Computed values

When Tl2OsBr6 (Fm-3m) is calculated with r2SCAN, the magnetic moment is 0.22 μB per atom.

When MoSiC<sub>2</sub> (P-4m2, #115) (biaxial ε<sub>∥</sub> = +3%, (001) plane) is calculated with PBEsol, the volume is 11.9 Å³ per atom.

When NbMoO<sub>5</sub> (Amm2, #38) (at 8 GPa) is calculated with HSEsol, the magnetic moment is 0.10 μB per atom.

When LiGeTaO<sub>5</sub> (C2/c, #15) (uniaxial [010] strain of -1.2%) is calculated with PBEsol, the longest distance from O to its first shell of neighbours is 1.973 Å and the mean transverse strain is 0.227 %.

When Co<sub>6</sub>Pd (C2/m, #12) is calculated with PBEsol, the shortest distance from Pd to its first shell of neighbours is 2.514 Å and the longest distance from Pd to its first shell of neighbours is 2.549 Å.

We ran GW (G₀W₀@PBE) on alpha-quartz SiO<sub>2</sub> (biaxial ε<sub>∥</sub> = -4.5%, (0001) plane) and found that its calculated smallest direct gap is 9.279 eV. In the lab, unstrained SiO2 (P42/mnm) shows an optical gap of 8.75 eV (single crystal, 290 K, optical absorption threshold).

When PdAuSn8 (C222) (+1.5% biaxial strain in the (100) plane) is calculated with r2SCAN, the mean in-plane stress, positive in tension is 1.287 GPa.

When Li<sub>4</sub>TeSeO<sub>8</sub> (Amm2, #38) (biaxial ε<sub>∥</sub> = +3%, (001) plane) is calculated with PBEsol (remark: doubtful), the hole mass (harmonic mean over directions) is 3.046 m_e.

When B2 CoAl (uniaxial [111] strain of +1.5%) is calculated with PBE (remark: without LO-TO splitting), the highest zone-center phonon is 337 cm⁻¹.

When ordered In<sub>0.5</sub>Al<sub>0.5</sub>P<sub>0.5</sub>Sb<sub>0.5</sub> (R3m, #160) (constrained to the InAlAsSb lattice) is calculated with SevenNet-0 (machine-learned potential), the lowest optical phonon at the zone centre (negative if imaginary) is 61.79 cm⁻¹.

We ran SevenNet-l3i5 (machine-learned potential) on MoSnO<sub>4</sub> (Cmmm, #65) and found that its volume is 12.3 Å³ per atom.

We ran rev-vdW-DF2 on GeO (P4/nmm, #129) (at 0.5 GPa) and found that its lowest optical phonon at the zone centre (negative if imaginary) is 112.9 cm⁻¹.